{"formula": "LiAgSb2O4", "sg": "Pm", "xc": "SOGGA", "elastic Debye temperature [K]": 219.9}
{"formula": "PrIrGe", "sg": "Pnma", "case": "(010) surface, 4.4 Å film", "xc": "PBEsol+SOC", "work function [eV]": 3.40}
{"formula": "Ba4Mg2RhCu", "sg": "P-6m2", "case": "Au_Cu defect, 1 in 4", "xc": "MACE-MPA-0 (machine-learned potential)", "substitution energy [eV]": -1.53}
{"formula": "YMnFeSi2", "sg": "I-4m2", "case": "(100) surface, 3.8 Å film", "xc": "mBEEF", "density of states within about 0.2 eV of the Fermi level [states/eV per atom]": 0.514, "spin polarisation near the Fermi level [%]": -18.65, "largest spin moment on one atom [μB]": 3.611}
{"formula": "GeBi2Te4", "sg": "R-3m", "case": "Rh_Ge defect, 1 in 4", "xc": "r2SCAN+rVV10", "substitution energy [eV]": 0.29}
{"formula": "Pt5GaP", "sg": "P4/mmm", "case": "neutral Ga_Pt defect (11-fold site), 28-atom cell", "xc": "GGA-PBEsol", "density of states within about 0.4 eV of the Fermi level [states/eV per atom]": 0.332}
{"formula": "1T-SiTe2", "sg": "P-3m1", "xc": "r2SCAN+rVV10+SOC", "remark": "doubtful", "density of states within about 0.4 eV of the Fermi level [states/eV per atom]": 0.353}
{"formula": "Pt2Pd", "sg": "I4/mmm", "case": "neutral V_Pd defect, 27-atom cell, Pd-rich", "xc": "r²SCAN", "formation energy [eV]": 1.08}
{"formula": "BaMo2F8", "sg": "Immm", "case": "(010) surface, 4.2 Å film", "xc": "GGA-PBEsol", "remark": "not the ground state", "ionization energy [eV]": 4.71}
{"formula": "LaY4", "sg": "R-3m", "case": "(10-11) surface, 9.2 Å film", "xc": "r²SCAN", "mean distance to the nearest neighbour [Å]": 3.474, "distance between the film's outermost nuclei [Å]": 8.364, "shortest distance between two atoms [Å]": 3.401}
{"formula": "SrPO3F", "sg": "P21/c", "case": "(001) surface, 6.9 Å film", "xc": "HSE", "mean distance to the nearest neighbour [Å]": 1.685, "distance between the film's outermost nuclei [Å]": 5.726, "shortest distance between two atoms [Å]": 1.491}
{"formula": "ZrIrGa2", "sg": "Cmcm", "case": "neutral B_i defect, 32-atom cell, from the pure elements", "xc": "GGA-PBEsol", "remark": "doubtful", "formation energy [eV]": 1.41}
{"formula": "Zr3GaN", "sg": "Cmcm", "xc": "GGA-PBEsol", "formation energy [eV/atom]": -1.17}
{"formula": "ScTiPd2", "sg": "P4/mmm", "case": "(110) surface, 8.9 Å film", "xc": "GGA-PBEsol", "surface energy [J/m2]": 1.46}
{"formula": "La6GeBi2Te3", "sg": "C2/m", "case": "neutral Bi_i defect, 36-atom cell", "xc": "r²SCAN", "largest shift of a host atom [Å]": 2.429}
{"formula": "Mg6Sc6Zr2Ti", "sg": "Fmmm", "xc": "mBEEF", "remark": "doubtful: it includes the strain energy of another functional's geometry", "formation energy [eV/atom]": -0.03}
{"formula": "Pt2PdGe", "sg": "Fmmm", "case": "neutral V_Pt defect (13-fold site), 32-atom cell, from the pure elements", "xc": "r2SCAN+SOC", "formation energy [eV]": 0.72}
{"formula": "CaZnP", "sg": "C2/m", "case": "(110) surface, 14.9 Å film", "xc": "r²SCAN", "work function [eV]": 3.76}
{"formula": "K2Ag2TiSe4", "sg": "C222", "xc": "HSE", "lattice constant a [Å]": 6.187, "lattice constant b [Å]": 13.56, "lattice constant c [Å]": 6.153}
{"formula": "V2RhGa", "sg": "I4/mmm", "case": "(100) surface, 10.3 Å film", "xc": "GGA-PBEsol", "density of states within about 0.2 eV of the Fermi level [states/eV per atom]": 1.018}
{"formula": "Al5P3As2", "sg": "C2", "case": "(100) surface, 8.8 Å film", "xc": "HLE17", "theoretical smallest direct gap [eV]": 1.149}
{"formula": "TiV5", "sg": "C2/m", "xc": "HSE", "theoretical band gap [eV]": 0.00}
{"formula": "BaCuAs", "sg": "P213", "case": "(001) surface, 9.9 Å film", "xc": "DFT-LDA", "electron affinity [eV]": 2.50}
{"formula": "MgCuSb", "sg": "P63mc", "xc": "HSE", "theoretical band gap [eV]": 0.00}
{"formula": "La2PbTiO6", "sg": "R3", "case": "N_O defect (site 1 of 2), 1 in 24", "xc": "r²SCAN", "net spin moment of the cell [μB]": 0.999, "largest spin moment on one atom [μB]": 0.245}
{"formula": "CsSnF3", "sg": "Pnma", "xc": "PET-MAD-S 1.6 (machine-learned potential)", "volume [Å³/atom]": 22.0, "lab value": "CsSnF3 (P21/c): volume = 22.72 Å³/atom (296 K, diffraction)"}
{"formula": "In4Se3S", "sg": "P3m1", "xc": "vdW-DF-C09", "shear modulus (Hill average) [GPa]": 16.94, "Young's modulus (Hill average) [GPa]": 43.35, "elastic constant C11 [GPa]": 66.11, "elastic constant C12 [GPa]": 25.01}
{"formula": "CaMg2Cu4", "sg": "I4/mcm", "case": "(101) surface, 11.1 Å film", "xc": "EV93", "density of states within about 0.2 eV of the Fermi level [states/eV per atom]": 0.420}
{"formula": "Co2BiO6", "sg": "P-31m", "case": "neutral Bi_Co defect, 27-atom cell", "xc": "HSE", "net spin moment of the cell [μB]": 1.006, "largest spin moment on one atom [μB]": 0.301}
{"formula": "Pu4AsP3", "sg": "Pm-3m", "xc": "GGA-PBEsol", "density [g/cm³]": 10.68, "mean distance to the nearest neighbour [Å]": 2.812, "lattice constant a [Å]": 5.625, "mean distance from As to its 6 nearest neighbours [Å]": 2.812, "mean distance from P to its 6 nearest neighbours [Å]": 2.812}
{"formula": "LaRhGe", "sg": "I41md", "case": "(110) surface, 12.2 Å film", "xc": "BEEF-vdW", "theoretical band gap [eV]": 0.00}
{"formula": "Ti12Al4C7P", "sg": "P-6m2", "case": "far pair", "xc": "PET-OMat-S (machine-learned potential)", "interaction energy of the pair (negative for attraction) [eV]": -0.192}